Computed values

Crystal & Symmetry & Case & Functional & Remark & Result & observed \\
\hline
La2O3 & R-3c & - & MN15 & - & calculated maximum gap around the Fermi energy 6.417 eV; calculated electronic gap between occupied and empty levels 6.417 eV & La2O3 (P-3m1): band gap = 6.0 eV (indirect, approximate) \\
rock-salt ZnO & Fm-3m & - & MS0 & - & calculated maximum gap around the Fermi energy 1.153 eV; calculated electronic gap between occupied and empty levels 1.153 eV & ZnO (P63mc): band gap = 3.37 eV (powder, 10 K, photoluminescence) \\
Sr4Zr4O11 & P1 & Y substituting for Zr (site 4 of 4), 1 in 8 & hybrid DFT (HSE06) & doubtful: a hybrid seldom loses a moment, so this one has probably kept a false state from its start & calculated maximum gap around the Fermi energy 3.116 eV; calculated electronic gap between occupied and empty levels 0.000 eV; cell spin magnetic moment 0.000 Bohr magnetons; maximum spin magnetic moment on a single atom 0.000 Bohr magnetons & - \\
CuInSiTe$_{4}$ & I$\bar{4}$ & - & optB86b-vdW & - & calculated maximum gap around the Fermi energy 0.972 eV; calculated electronic gap between occupied and empty levels 0.972 eV & - \\
H$_{2}$MnOCl$_{2}$ & Pnma & N incorporated on the O sublattice ($\mathrm{N_{O}}$), 1 in 8 & hybrid DFT (HSE06) & - & calculated maximum gap around the Fermi energy 2.522 eV; calculated electronic gap between occupied and empty levels 2.522 eV; cell spin magnetic moment 39 Bohr magnetons; maximum spin magnetic moment on a single atom 4.404 Bohr magnetons & - \\
rhombohedral NaN$_{3}$ & - & - & B1WC & - & calculated maximum gap around the Fermi energy 5.402 eV; calculated electronic gap between occupied and empty levels 5.402 eV & - \\
2H delafossite CuAlO$_{2}$ & - & P incorporated on the Al sublattice ($\mathrm{P_{Al}}$), 1 in 8 & r²SCAN+rVV10 & - & calculated maximum gap around the Fermi energy 1.175 eV; calculated electronic gap between occupied and empty levels 1.175 eV & - \\
silver mercury iodide (AgHg$_{2}$I$_{5}$) & P1 & - & DFT (r2SCAN) & - & calculated maximum gap around the Fermi energy 1.749 eV; calculated electronic gap between occupied and empty levels 1.749 eV & - \\